r²SCAN+rVV10 gives Sc2NbC2 (P3m1) a spin polarization P of the electric current (P < 0 for minority spin) of 0.0 %, a vF (rms) of 3.51 10⁵ m/s, a lowest plasma frequency ωp along any direction of 0.33 eV, a product of bulk resistivity and electron mean free path of 25.5 10⁻¹⁶ Ω m², a ρλ along the best axis of 17.1 10⁻¹⁶ Ω m² and a plasma frequency maximized over polarization directions of 3.32 eV.
HSE06 hybrid DFT gives AuI2Cl (P-421m) a calculated electronic band gap of 1.4 eV.
r2SCAN meta-GGA predicts that TiLi3SbO6 (C2) has a volume per atom of 10 Å3/atom.
r2SCAN meta-GGA gives In3Y3Lu2 (P63/mcm) a total magnetic moment per atom of 0.1 Bohr magnetons per atom.
r2SCAN meta-GGA predicts that Al4Ba3Ge4 (Immm) has a formation energy per atom of -0.4 eV atom⁻¹.
r2SCAN meta-GGA predicts that Tl3BH4Br2 (P3m1) has a formation energy per atom of -0.4 eV atom⁻¹.
r²SCAN+rVV10 predicts that GaSr3N3 (P63/m) has a formation energy per atom of -0.9 eV atom⁻¹.
r2SCAN meta-GGA predicts that Al2Si3C3N2 (R3m) has a total magnetic moment per atom of 0.0 Bohr magnetons per atom.
DFT (PBEsol) gives ordered Hf0.5Zr0.5Si (Amm2) an electron-phonon resistivity at 300 K along the direction of highest conductivity of 10.72 uOhm cm, an electrical resistivity anisotropy ratio (max/min) of 1.22, a ρph(77 K) from Ziman's resistivity formula of 1.37 uOhm cm, a phonon-limited temperature coefficient of resistivity α (300 K) of 0.40 % per K, a τ_Drude(300 K) of 29.2 fs and a Drude plasma frequency ωp from PBEsol of 3.71 eV.
B3LYP gives WRu2B5 (P-6m2) a calculated electronic band gap of 0.0 eV.
r²SCAN+rVV10 gives antifluorite dipotassium sulfide a formation energy per atom of -1.3 eV atom⁻¹. Experiment gives it a formation enthalpy of -380.6 kJ/mol, or -1.315 eV/atom (powder, 298.15 K, National Bureau of Standards selected value from evaluated thermochemical measurements).
HSE06 hybrid DFT predicts that Al2TeO6 (P-31m) has a calculated electronic band gap of 3.8 eV.
r²SCAN+rVV10 gives Li2HfI6 (P-31m) a total magnetic moment per atom of 0.0 Bohr magnetons per atom.
HSE06 hybrid DFT predicts that InBaRbAs2 (Cmc21) has a formation energy per atom of -0.8 eV atom⁻¹.
r²SCAN+rVV10 predicts that Li2SnGeS4 (Ama2) has a total magnetic moment per atom of 0.0 Bohr magnetons per atom.
r²SCAN+rVV10 predicts that Hg2SeCl2 (I-4m2) has a mass density of 6.64 g/cm3, an energy relative to competing phases of 115 meV atom⁻¹ and a cohesive energy of 1.91 eV atom⁻¹.
r²SCAN+rVV10 gives Ag5KSe (Cmcm) a formation energy per atom of -0.3 eV atom⁻¹.
PET-MAD, harmonic (on a structure that the potential relaxed and DFT didn't) predicts that KCsTe (P4/nmm) (element: Cs) has a lowest Γ-point optical phonon frequency from a machine-learned potential (negative if imaginary) of 38 cm-1, a MLIP highest zone-center phonon frequency without the non-analytical correction of 138 cm-1, a minimum phonon frequency over cell-doubling q-points with a machine-learned interatomic potential (negative values denote imaginary frequencies) of 18 cm-1, a most negative phonon frequency (MLIP, 0 if no imaginary modes) of 0 cm-1, a MLIP maximum phonon frequency of 157 cm-1 and an average vibrational frequency calculated with a machine-learned force field of 74 cm-1.
optB86b-vdW predicts that InSeI (indium selenide iodide) (P3m1) has a total magnetic moment per atom of 0.0 Bohr magnetons per atom.
DFT (PBE) predicts that SnZnMg (F-43m) has a volume per atom of 24 Å3/atom.
r²SCAN+rVV10 predicts that BeSrSi (P63/mmc) has a mass density of 3.22 g/cm3, an energy relative to competing phases of 44 meV atom⁻¹, a cohesive energy of 3.89 eV atom⁻¹ and a DOS at EF of 0.22 per eV per atom.
r²SCAN+rVV10 gives TlPo (Fm-3m) a total magnetic moment per atom of 0.0 Bohr magnetons per atom.
r²SCAN+rVV10 predicts that K4HgSb2 (R-3m) has a calculated electronic band gap of 1.2 eV.
r2SCAN meta-GGA predicts that NiAs-type zirconium monotelluride has a total magnetic moment per atom of 0.0 Bohr magnetons per atom.